Computed values

tetragonal CsInSe2 (I-4m2, no. 119) by DFT (r2SCAN) => formation energy per atom -1.1 eV atom⁻¹
orthorhombic Sr2CdSb2 (Cmc21, no. 36) by DFT-LDA => calculated VBM–CBM gap 0.6 eV
Zn3Te2O (Cmc21) by DFT (PBEsol) => electron band mass 0.10 mₑ
tetragonal Al6P3As2Sb (P-4m2, no. 115) by TM => formation energy per atom -0.4 eV atom⁻¹
tetragonal gallium mononitride (P42/mnm, no. 136) by DFT (r2SCAN) => V/N 12 Å3/atom; vs experiment: GaN (P63mc): volume 11.52 Å³/atom (diffraction)
trigonal InSiTe3 (P-31m, no. 162), -2.4% strain applied along the [1-100] axis by MACE-MPA-0+D3(BJ) (machine-learned potential) (remark: without LO-TO splitting) => ω_max(Γ) 493 cm-1
orthorhombic Cd2HgZnSTe3 (Amm2, no. 38) by DFT (PBEsol) => formation energy per atom -0.3 eV atom⁻¹
Ni3Sn4 (C2/m), at 15 GPa by DFT (PBEsol) (remark: without LO-TO splitting) => ω_max(Γ) 298 cm-1
monoclinic AsPTe3 (Cm, no. 8) by r2SCAN+D3(BJ) => V/N 28 Å3/atom
rhombohedral Ti3VCN3 (R3m, no. 160) by hybrid DFT (HSE06) (remark: doubtful: it includes the strain energy of another functional's geometry) => formation energy per atom -1.5 eV atom⁻¹
monoclinic Sc2InAlGa2N6 (Pm, no. 6) by DFT (r2SCAN) (remark: doubtful) => directionally averaged hole effective mass (harmonic mean) 0.700 mₑ
rhombohedral Hg3Sn2Se2Te3 (R3m, no. 160) by DFT (PBEsol) => formation energy per atom -0.2 eV atom⁻¹
Sr2Cu3Ge (R-3m) by DFT (PBEsol) => density of states within about 0.2 eV of the Fermi energy 0.461 states/eV per atom, modulus of rigidity (Hill average) 27.92 GPa, Young's modulus (Voigt–Reuss–Hill average) 72.84 GPa, C11 106.9 GPa, C12 39.78 GPa, C13 42.99 GPa
monoclinic K6Hg3O (C2/m, no. 12) by DFT (r2SCAN) => formation energy per atom -0.5 eV atom⁻¹
trigonal ordered MoS1.5Se0.5 (P3m1, no. 156) by rev-vdW-DF2 => V/N 19 Å3/atom
monoclinic Cu2CdSiSeTe3 (Cm, no. 8) by hybrid DFT (HSE06) => calculated VBM–CBM gap 1.3 eV
MgLaCuP2 (P3m1) by PET-MAD-S 1.6 (machine-learned potential) => lowest zone-center optical phonon frequency (negative if imaginary) 94.60 cm-1
tetragonal Ca2AuCu (P4/mmm, no. 123) by DFT (r2SCAN) => formation energy per atom -0.4 eV atom⁻¹
Au3Cu (Pm-3m), -4.5% uniaxial strain along [111] by WC (remark: doubtful) => density of states within about 0.2 eV of the Fermi energy 0.292 states/eV per atom, mean Fermi speed 9.050 10⁵ m/s, E_strain 12.35 meV atom⁻¹
monoclinic Na2CdSiS3Te (Cm, no. 8) by PET-MAD-S 1.6 (machine-learned potential) => bulk modulus K 33 GPa
trigonal ordered Sn0.375Ge0.25Si0.375 (P3m1, no. 156) by DFT (PBEsol) => V/N 26 Å3/atom
Nb8Ag (I4/mmm), -0.5% biaxial strain in the (001) plane by DFT (r2SCAN) => calculated VBM–CBM gap 0.0 eV
monoclinic Li2ScRhO4 (P2/m, no. 10) by DFT (r2SCAN) => calculated VBM–CBM gap 1.7 eV
orthorhombic PtRh3 (Pmm2, no. 25), cell parameters taken from PtAu3 by r2SCAN+SOC => density of states within about 0.2 eV of the Fermi energy 2.229 states/eV per atom, mean Fermi speed 2.437 10⁵ m/s